Computed values

formula; space group; system; theory; result; observed
Cu2MgSiSeS3; No. 8; -; HSE06; V/N 19.7 Å^3/atom; -
Cu2SiS3; No. 36; -; r2SCAN+rVV10; "volumetric mass density 4.03 g cm⁻³; signed distance to the hull of all other phases (positive above) 6 meV atom⁻¹; crystal binding energy relative to isolated atoms 4.27 eV/atom"; density 3.81 g/cm³ (high-temperature form)
La5Sb4Te; No. 71; -; r2SCAN+rVV10; enthalpy of formation -1.62 eV/atom; -
hafnium copper germanide HfCuGe2; No. 129; -; the Boltzmann equation for a metal (r2SCAN, scaled by Ziman's formula, with PBEsol's spin-orbit correction); ρph(77 K) from Ziman's formula (r2SCAN, with any SOC correction) 3.36 μΩ-cm; -
Ba2NbN3; C2/c; -; G0W0@r2SCAN (with r2SCAN's spin-orbit coupling added); "computed spin-orbit-corrected G0W0 minimum direct gap 3.05 eV; computed G₀W₀+SOC gap difference Eg(direct) − Eg(fundamental) 0.01 eV"; -
Cu2Ga2Te3S; No. 5; -; r²SCAN; magnetic moment 0.00 μ_B/atom; -
HgBeTe2; I-42d; temperature: 300, mass of: Hg, mass: 65.4; Boltzmann equation in r2SCAN+rVV10, with Hg's mass set to 65.4; "relative coherence contribution to the lattice thermal conductivity at 300 K (BTE, r2SCAN, one element's mass changed) 2.83 %; four-phonon scattering fraction for heat-carrying modes at 300 K from the Boltzmann transport equation with r2SCAN and an altered atomic mass for one element 23.0 %; mean free path Λ50 at which the normalized cumulative κ_lat reaches 0.5 (r²SCAN BTE, one element's mass modified, T = 300 K) 63.0 nm; r2SCAN phonon thermal conductivity in the a direction at 300 K from Boltzmann transport theory with one element's mass artificially altered 3.68 W/(m·K); r2SCAN lattice thermal conductivity κ_lat in the b direction at 300 K from the Boltzmann transport equation with one element's mass altered 3.68 W/(m·K); phonon thermal conductivity in the c direction at 300 K from the BTE with r2SCAN force constants and one element assigned a different mass 3.00 W/(m·K)"; -
intermetallic Pr2Ir3Al9; No. 63; -; r²SCAN; "volumetric mass density 7.59 g cm⁻³; signed distance to the hull of all other phases (positive above) -114 meV atom⁻¹; density of states at the Fermi level 0.33 per eV per atom"; -
Ba5B4O10F2; No. 15; -; HSE06; computed smallest valence-to-conduction band separation at the same k-point 6.36 eV; -
Nb2O5; C2; -; r²SCAN; V/N 11.3 Å^3/atom; Nb2O5 (C2/c): volume 11.91 Å³/atom (diffraction)
calcium gallium nitride Ca3Ga2N4; No. 15; -; ensemble Monte Carlo (on r2SCAN's valleys corrected by HSE06); "percentage fall in electron velocity from its maximum on doubling the field 38 %; peak electron drift velocity 1.90 10⁷ cm/s; E-field to attain 90% of max. electron velocity 140 kV/cm; Monte Carlo electron mobility along the field 300 cm² V⁻¹ s⁻¹; field Ep at the maximum of the electron velocity-field characteristic 200 kV/cm; mean electron energy ⟨E⟩ (F = 300 kV/cm) 0.408 eV"; -
niobium manganese germanide NbMnGe; No. 189; -; r²SCAN; "shear elastic modulus 90 GPa; elastic modulus 226 GPa"; -
scandium zirconium nitride Sc2Zr3N4; No. 12; -; r²SCAN; "shear elastic modulus 127 GPa; elastic modulus 312 GPa"; -
Sc2Ni2In; P4/mbm; -; r²SCAN; "volumetric mass density 6.34 g cm⁻³; signed distance to the hull of all other phases (positive above) 14 meV atom⁻¹; crystal binding energy relative to isolated atoms 4.48 eV/atom; density of states at the Fermi level 0.52 per eV per atom"; -
LiSiB; No. 216; -; r²SCAN; "shear elastic modulus 143 GPa; elastic modulus 308 GPa"; -
intermetallic Ti2WGa; No. 225; -; r²SCAN; magnetic moment 0.00 μ_B/atom; -
titanium zinc boride Ti2ZnB2; No. 65; -; r²SCAN; magnetic moment 0.00 μ_B/atom; -
MoAl5; R-3c; (10-14) surface; r²SCAN; surface energy 1.47 J/m2; -
Hf2RuAl3; P63/mmc; (10-10) surface; GGA-PBEsol; surface energy 1.86 J/m2; -
In2S3; Imm2; -; HSE06; "ion-clamped dielectric constant 5.04; lowest zone-center optical phonon frequency 48 1/cm; frequency of the highest optical mode at the Γ point (LO–TO splitting included) 393 1/cm"; In2S3 (I41/amd): electronic permittivity 6.5
yttrium silver oxide YAg3O4; No. 223; -; r2SCAN, with independent particles; "248 nm k value of the film 1.31; film RI at 248 nm 2.16"; -
(331)-oriented half-Heusler yttrium platinum bismuthide surface; -; -; r2SCAN+rVV10; surface energy 1.45 J/m2; -
Ga2Ge2S5; No. 33; -; r²SCAN; incompressibility 31 GPa; -
Hg3Se2S; No. 9; -; Meep, on r2SCAN+rVV10; "wire-grid polarisation extinction ratio for 365 nm light 14.2 dB; wire-grid transmittance T at λ = 365 nm 69 %"; -
magnesium gallium fluoride MgGaF5; No. 15; -; r²SCAN; computed smallest valence-to-conduction band separation at the same k-point 6.65 eV; -
potassium hexafluorogallate; No. 225; -; r2SCAN+rVV10; incompressibility 47 GPa; -
calcium platinum mercury phosphide Ca2Pt7HgP3; No. 119; (001) surface plane; r²SCAN; surface energy 1.08 J/m2; -
Rb6KO; C2/c; -; phonons alone in r2SCAN, at 300 K; electron mean free path λ at 300 K (r2SCAN) 26.8 nm; -
(10-12)-oriented intermetallic LaHg2 surface; No. 191; -; r²SCAN; surface energy 0.80 J/m2; -
AgBiOSe; P4/nmm; -; ensemble Monte Carlo (on r2SCAN's valleys corrected by HSE06); "mean electron velocity over the first 50 nm of travel (E = 100 kV/cm) 1.63 10⁷ cm/s; electron drift velocity at 100 kV/cm 1.44 10⁷ cm/s"; -
scandium indium sulfide ScInS3; No. 36; (010) surface plane; r2SCAN+rVV10; surface energy 0.13 J/m2; -
magnesium hafnium nitride MgHfN2; No. 141; -; r2SCAN+rVV10; "volumetric mass density 8.65 g cm⁻³; signed distance to the hull of all other phases (positive above) -158 meV atom⁻¹; crystal binding energy relative to isolated atoms 6.27 eV/atom"; -